{"formula": "VWN2", "sg": "#44", "case": "(1 0 0) facet, 8.5 Å film", "xc": "PBE", "E_vac − EF [eV]": 4.46}
{"formula": "Ga5P2As2Sb", "sg": "#8", "case": "(0 1 0) facet, 6.0 Å film", "xc": "PBEsol", "surface energy per unit area [J m⁻²]": 0.73}
{"formula": "Pd3Ag", "sg": "#139", "case": "(1 0 0) facet, 7.8 Å film", "xc": "PBE", "remark": "doubtful", "near-Fermi-level density of states (DOS, window half-width ≈ 0.2 eV) [states/eV per atom]": 1.196}
{"formula": "SrAlGe", "sg": "#187", "case": "(11-20) facet, 10.7 Å film", "xc": "SevenNet-l3i5 (machine-learned potential)", "surface energy per unit area [J m⁻²]": 0.63}
{"formula": "TiCoSi", "sg": "#189", "case": "(10-10) facet, 10.3 Å film", "xc": "PBEsol", "near-Fermi-level density of states (DOS, window half-width ≈ 0.2 eV) [states/eV per atom]": 0.903, "near-EF spin polarization [%]": -13.64, "maximum site-projected spin moment [Bohr magnetons]": 0.708}
{"formula": "MnP-type nickel monosilicide", "sg": "#62", "case": "(0 0 1) facet, 14.0 Å film", "xc": "PBE", "E_vac − EF [eV]": 4.47, "measured": "NiSi (Pnma): work function = 4.84 eV"}
{"formula": "Mg2Zn", "case": "(001)-oriented film, about 10 Å thick ({0001} on the underlying hexagonal axes), with Ag for the outermost Mg", "xc": "PBE", "calculated energy gap [eV]": 0.00}
{"formula": "B4P3N", "case": "sheet", "xc": "GFN1-xTB (tight binding)", "remark": "doubtful: the cell and its end members may not have kept one structure", "ΔE_mix vs. isostructural 2D BN and 2D BP [meV per atom]": 232.7}
{"formula": "SnSiO4", "sg": "P-421m", "case": "neutral Sn vacancy, 24-atom cell", "xc": "PBE", "net μ_spin per cell [Bohr magnetons]": 3.918, "maximum site-projected spin moment [Bohr magnetons]": 0.452}
{"formula": "HfZr", "sg": "#187", "case": "(11-20) facet, 11.1 Å film", "xc": "PBEsol", "E_vac − EF [eV]": 3.16}
{"formula": "Sb6Se4Te5", "sg": "P1", "case": "neutral Te-on-Se antisite (site 2 of 4), 30-atom cell", "xc": "HSE06@PBE", "remark": "doubtful: the step to a band edge, which was taken from another method's bands, may not hold here", "calculated energy separation between the highest filled and lowest empty states [eV]": 0.106}
{"formula": "CdI2-type iron(II) bromide", "sg": "#164", "case": "isolated sheet, 1 layer", "xc": "r2SCAN+rVV10", "net magnetic moment μ [μB per atom]": 1.33}
{"formula": "SnZnSe2", "sg": "#160", "case": "isolated sheet, 1 layer", "xc": "SevenNet-l3i5+D3(BJ) (machine-learned potential)", "cleavage energy Ecl [J m⁻²]": 0.36}
{"formula": "TaP", "sg": "P-6m2", "case": "Te substituting for P, under -1.2% of biaxial strain in the (0001) plane, 12.5% Te", "xc": "PW91", "near-Fermi-level density of states (DOS, window half-width ≈ 0.4 eV) [states/eV per atom]": 0.225}
{"formula": "Au2Ni3Sn2", "sg": "C2/m", "xc": "PBEsol", "near-Fermi-level density of states (DOS, window half-width ≈ 0.2 eV) [states/eV per atom]": 0.676}
{"formula": "NaBaGa3P4", "sg": "P-43m", "xc": "PET-MAD-S 1.6 (machine-learned potential)", "elastic constant C11 [GPa]": 63.07, "elastic constant C12 [GPa]": 37.93, "elastic constant C44 [GPa]": -30.06, "highest zone-center phonon frequency of the computed cell [1/cm]": 436.9}
{"formula": "CdInAlO4", "sg": "#160", "case": "V(O)× (site 2 of 4), 28-atom cell", "xc": "HSE06@PBE", "calculated widest gap in the density of states around EF [eV]": 1.414, "calculated energy separation between the highest filled and lowest empty states [eV]": 0.427}
{"formula": "WMoO6", "sg": "P4mm", "case": "Nb substituting for Mo, 1 in 4", "xc": "PBEsol", "substitutional energy [eV]": -0.78}
{"formula": "Si3H", "case": "isolated sheet, with Cl for the outermost H", "xc": "PBE", "ionisation energy [eV]": 5.77}
{"formula": "BaCaSn2O6", "sg": "Fm-3m", "xc": "PBE", "shear modulus (VRH average) [GPa]": 87.53, "VRH Young's modulus [GPa]": 217.7, "highest zone-center phonon frequency of the computed cell [1/cm]": 760.6, "Voigt-Reuss-Hill Poisson ratio ν_VRH": 0.243, "aggregate compressional wave velocity VP [km s⁻¹]": 6.533, "S-wave velocity of the polycrystalline material [km s⁻¹]": 3.806}
{"formula": "YTaSi2", "sg": "#26", "case": "(0 1 0) facet, 5.3 Å film", "xc": "r²SCAN", "near-Fermi-level density of states (DOS, window half-width ≈ 0.2 eV) [states/eV per atom]": 0.769}
{"formula": "Hf2ZrTiN4", "sg": "#12", "xc": "PBEsol", "atomic volume [Å^3/atom]": 11.0}
{"formula": "Ga4AlAsPSb3", "sg": "#1", "xc": "PBE+D3", "remark": "doubtful: it includes the strain energy of another functional's geometry", "ΔHf [eV atom⁻¹]": -0.24}
{"formula": "Bi2Sb2SeSTe4", "case": "isolated sheet", "xc": "PBE", "remark": "doubtful", "electron affinity [eV]": 3.19}
{"formula": "Be2Al3GaO8", "sg": "Pm", "case": "Si substituting for Al (site 2 of 3), 1 in 9", "xc": "optB88-vdW", "calculated widest gap in the density of states around EF [eV]": 2.919, "calculated energy separation between the highest filled and lowest empty states [eV]": 0.000}
{"formula": "silicon", "sg": "#12", "case": "(1 1 0) facet, 6.5 Å film, hydrogen-capped", "xc": "PET-OMAD-S (machine-learned potential)", "surface energy referenced to the bulk and molecular H2 [J m⁻²]": 0.094}
{"formula": "HfTiMo2O8", "sg": "#3", "xc": "PBE", "ΔHf [eV atom⁻¹]": -2.46}
{"formula": "ScInN2", "sg": "#166", "case": "Hf(Sc), 1 in 7", "xc": "r²SCAN", "remark": "doubtful: it includes the strain energy of another functional's geometry", "substitutional energy [eV]": 1.13}
{"formula": "β-tin nitride", "case": "(0001) facet, 6.9 Å film", "xc": "PBEsol", "ionisation energy [eV]": 5.27, "measured": "Sn3N4 (Fd-3m): ionisation energy = 5.9 eV (film)"}
{"formula": "In2GaAl2As5", "sg": "#160", "case": "(11-20) facet, 6.3 Å film", "xc": "PBE", "avg. NN distance rNN [Å]": 2.527, "extent of the slab's atomic coordinates along the surface normal [Å]": 4.957, "shortest nearest-neighbor distance [Å]": 2.449}
{"formula": "TiNbCN", "sg": "#160", "case": "H(i)×, 28-atom cell", "xc": "PBEsol", "near-Fermi-level density of states (DOS, window half-width ≈ 0.4 eV) [states/eV per atom]": 0.343}
{"formula": "Hf4C3N", "sg": "#221", "case": "Se(C), 1 in 12", "xc": "PBE", "near-Fermi-level density of states (DOS, window half-width ≈ 0.4 eV) [states/eV per atom]": 0.190}